Simulation summary

crystal; space group; case; functional; remark; top zone-centre optical mode [cm⁻¹]; lab value
BaPbSn2O6; P4/mmm; -; SevenNet-l3i5 (machine-learned potential); without LO-TO splitting; 667; -
ordered AlP0.5As0.5; P3m1, No. 156; -; PBE+D4; without LO-TO splitting; 423; -
ScGaO3; R3c; -; DFT-PBE; without LO-TO splitting; 623; -
CaCd2As2; P-3m1, No. 164; -; SevenNet-0 (machine-learned potential); without LO-TO splitting; 160; -
H4MgZnO4; C2/m; +1.5% uniaxial strain along [010], other dimensions held; PET-OMat-S+D3(BJ) (machine-learned potential); without LO-TO splitting; 3742; -
alpha-V2O5; Pmmn, No. 59; pressurized to 1 GPa; PBE+D3(BJ); without LO-TO splitting; 1029; V2O5 (Pmmn) at ambient pressure: highest zone-centre phonon 992 cm⁻¹ (Raman spectroscopy)
rock salt GaN; Fm-3m, No. 225; -; PET-OMat-S (machine-learned potential); without LO-TO splitting; 205; GaN (F-43m): highest zone-centre phonon 552 cm⁻¹
Hg3SeTe2; P-3m1, No. 164; -; DFT-PBEsol; without LO-TO splitting; 116; -
WMoS2Te2; P-6m2, No. 187; -; PET-OMat-S+D3(BJ) (machine-learned potential); without LO-TO splitting; 436; -
RuNiSi4; P4/mmm, No. 123; -; DFT-PBEsol; without LO-TO splitting; 397; -
HfSnS2Se2; P2/m, No. 10; +3% equibiaxial strain in (100); PBE+D3(BJ); without LO-TO splitting; 282; -
chalcopyrite MgSiN2; -; under uniaxial strain of +3% in the [110] direction; PET-OMAD-S+D3(BJ) (machine-learned potential); without LO-TO splitting; 869; unstrained MgSiN2 (wurtzite-derived orthorhombic, Pna21): highest zone-centre phonon 1026 cm⁻¹ (powder, Raman)
Ba2HgZnO4; P4/mmm, No. 123; -; MACE-MPA-0 (machine-learned potential); without LO-TO splitting; 596; -
LaCaBi; I4/mmm, No. 139; -; SevenNet-0 (machine-learned potential); without LO-TO splitting; 129; -
AlB2-type VB2; P6/mmm; -; DFT-PBE; without LO-TO splitting; 922; -
Bi2AlFeO6; R3, No. 146; -; DFT-PBEsol; "not the ground state; without LO-TO splitting"; 672; -
BaCaZr2O6; Amm2, No. 38; -; DFT-PBEsol; without LO-TO splitting; 767; -
YSc2N3; P-3m1, No. 164; -; DFT-PBE; without LO-TO splitting; 603; -
ZrTa; P-3m1, No. 164; -; DFT-PBEsol; without LO-TO splitting; 188; -
TiN; Fm-3m, No. 225; at the lattice parameters of InN; DFT (LDA); "doubtful; without LO-TO splitting"; 208; -
alpha-GeTe; R3m, No. 160; -; RPBE; without LO-TO splitting; 151; highest zone-centre phonon 122 cm⁻¹ (rhombohedral, A1 mode, Raman)
WMo5N6; C2/m; -; PET-MAD-S 1.6 (machine-learned potential); without LO-TO splitting; 574; -
CoNiSi4; P4/mmm, No. 123; +2% equibiaxial strain in (001); PET-MAD-S 1.6 (machine-learned potential); without LO-TO splitting; 432; -
B2 NiAl; Pm-3m; -2% uniaxial strain along [111]; EAM (force field); without LO-TO splitting; 300; -
Zr4Co4Sb3P; P-43m, No. 215; -; PET-OMat-S (machine-learned potential); without LO-TO splitting; 263; -
CsInI4; Cmmm; -; PET-MAD-S 1.6 (machine-learned potential); without LO-TO splitting; 171; -
zinc blende InP; F-43m, No. 216; -4.5% biaxial strain in (001), no Poisson relaxation; DFT-PBE; without LO-TO splitting; 325; unstrained InP (zincblende, F-43m): highest zone-centre phonon 308.2 cm⁻¹ (4.2 K, quoted from earlier work)
Mo4S5Se3; P3m1; -1% biaxial strain in the (0001) plane; r²SCAN+D3(BJ); without LO-TO splitting; 472; -
ordered Sn0.2Ge0.4Si0.4; R3m, No. 160; -; GFN1-xTB (tight binding); without LO-TO splitting; 378; -
BaCaCd4Sb4; P2/m, No. 10; -; DFT-PBE; without LO-TO splitting; 146; -
Pb2HgSTe2; P3m1, No. 156; -; DFT-PBEsol; without LO-TO splitting; 223; -
SnSi5; Cmc21; -; DFT (LDA); without LO-TO splitting; 512; -